First-principles data

WTiO4 in Cmmm, orthorhombic, ε_biax = +2% in the (010) plane by CHGNet 0.3.0 (machine-learned potential) (remark: doubtful: it relaxed to a cell whose proportions differ from the given one's by over 8%) → elastic strain energy 8.127 meV/atom, mean in-plane stress (negative in compression) 5.260 GPa
antifluorite K2Se by hybrid DFT (HSE06) → calculated band gap Eg 2.89 eV
Ba2VRuO6 in P4/mmm, tetragonal, [100], [001] shear strain component = +3.6% by hybrid DFT (HSE06) (remark: doubtful) → calculated band gap Eg 0.00 eV
MgCdAl4O8 in F-43m, cubic by DFT (PBEsol) → cell volume per atom 10.1 Å³/atom
rock salt PbS by r2SCAN+rVV10 → cell volume per atom 26.2 Å³/atom [expt.: volume = 26.06 Å³/atom (250 K, diffraction)]
ReSeTe, sheet, on the lattice of WSeTe by DFT (PBEsol) → work function Φ 4.28 eV
zinc-blende InAs in F-43m, +3% biaxial strain in the (110) plane by PBE+D3(BJ) (remark: without LO-TO splitting) → highest Γ-point phonon frequency 201 cm-1 [expt.: unstrained InAs (zincblende, F-43m): highest zone-centre phonon = 217.4 cm⁻¹ (300 K, polarized micro-Raman)]
NaBaHfBiO6 in I-4m2, tetragonal by DFT (PBE) → calculated band gap Eg 1.21 eV